Calculated properties

Task: estimate the r2SCAN result for SrAg2GeS4 (I222).
Answer: cell volume per atom 22.6 A^3/atom

Q: What does r²SCAN+U give for FeVO4·H2O (P-1)?
A: The cell volume per atom is 10.6 A^3/atom.
Measurements on FeVO4·H2O (P-1) find a volume of 10.54 Å³/atom (diffraction).

Task: estimate the r2SCAN result for Pd2AgBi (Fm-3m).
Answer: cell volume per atom 18.2 A^3/atom

Task: estimate the vdW-DF-cx result for Rh5Cu (P-3m1).
Answer: cell volume per atom 13.3 A^3/atom

Q: What does r²SCAN+rVV10 give for chalcopyrite CuAlS2 (I-42d)?
A: The cell volume per atom is 18.1 A^3/atom.
Measurements on CuAlS2 (I-42d) find a volume of 18.38 Å³/atom (diffraction).

Task: estimate the r²SCAN+rVV10 result for Sr(SCN)2 (C2/c).
Answer: cell volume per atom 18.6 A^3/atom
When it is measured, the volume is 19.12 Å³/atom (diffraction).

Q: What does r2SCAN give for La4Ni3Ir (Pmm2)?
A: The cell volume per atom is 23.1 A^3/atom.

Task: estimate the r2SCAN result for Cu12Al3Si (P4/mmm).
Answer: cell volume per atom 11.9 A^3/atom

Task: estimate the r2SCAN result for Mn24Fe5 (Fmm2).
Answer: cell volume per atom 13.7 A^3/atom

Task: estimate the HSE06 result for Y3GaS2 (C2/m).
Answer: cell volume per atom 22.7 A^3/atom

Q: What does r²SCAN+rVV10 give for Ag2CdSnSeS3 (Cm)?
A: The cell volume per atom is 24.9 A^3/atom.

Q: What does r2SCAN give for RuPt7 (Fm-3m)?
A: The cell volume per atom is 15.3 A^3/atom.

Task: estimate the r2SCAN result for RhSbO4 (I41md).
Answer: cell volume per atom 11.2 A^3/atom

Q: What does r2SCAN give for Pd6AlSe2 (I-4m2)?
A: The cell volume per atom is 17.4 A^3/atom.

Q: What does r2SCAN give for AcAu3Ga2 (Pnma)?
A: The cell volume per atom is 21.4 A^3/atom.

Task: estimate the r2SCAN result for Zn5SeS4 (I-4).
Answer: cell volume per atom 20.2 A^3/atom

Q: What does r2SCAN give for ordered Zr0.25Ti0.75 (P6/mmm)?
A: The cell volume per atom is 19.0 A^3/atom.

Task: estimate the r²SCAN+U result for Cu11V6O26 (P-1).
Answer: cell volume per atom 11.5 A^3/atom
Experiment gives Cu11V6O26 (P-1) a volume of 11.49 Å³/atom (diffraction).

Q: What does r2SCAN give for tripotassium vanadate (P213)?
A: The cell volume per atom is 17.6 A^3/atom.
As measured, K3VO4 (I-42m) has a volume of 17.82 Å³/atom (diffraction).

Q: What does r²SCAN+rVV10 give for Zr3SnO8 (I-42m)?
A: The cell volume per atom is 11.3 A^3/atom.

Task: estimate the r2SCAN result for rhodium ditelluride (Pa-3).
Answer: cell volume per atom 22.9 A^3/atom
Experimentally, it has a volume of 22.27 Å³/atom (diffraction).

Q: What does r²SCAN+U give for YMo16O44 (P1)?
A: The cell volume per atom is 15.6 A^3/atom.

Task: estimate the r2SCAN result for Si2Se (Ama2).
Answer: cell volume per atom 21.8 A^3/atom

Q: What does r2SCAN give for Hf4N3 (C2/m)?
A: The cell volume per atom is 13.2 A^3/atom.

Task: estimate the r²SCAN+rVV10 result for BaIn2As2 (P63/mmc).
Answer: cell volume per atom 29.8 A^3/atom

Task: estimate the r2SCAN result for BeHgGe2P4 (I-4).
Answer: cell volume per atom 19.8 A^3/atom

Q: What does r2SCAN give for Sr3Au4Si4 (Immm)?
A: The cell volume per atom is 22.2 A^3/atom.

Task: estimate the r2SCAN result for ScRu4Sn3 (Im-3m).
Answer: cell volume per atom 16.2 A^3/atom

Q: What does r²SCAN+U give for Ca2Ni(OH)6 (P21/c)?
A: The cell volume per atom is 8.5 A^3/atom.

Q: What does r2SCAN give for LaNi2B2 (I4/mmm)?
A: The cell volume per atom is 13.5 A^3/atom.

Task: estimate the r2SCAN result for Zr3N2 (Immm).
Answer: cell volume per atom 14.7 A^3/atom

Task: estimate the r2SCAN result for La2Ti2SiO9 (C2/m).
Answer: cell volume per atom 12.5 A^3/atom
Experimentally, it has a volume of 12.42 Å³/atom (diffraction).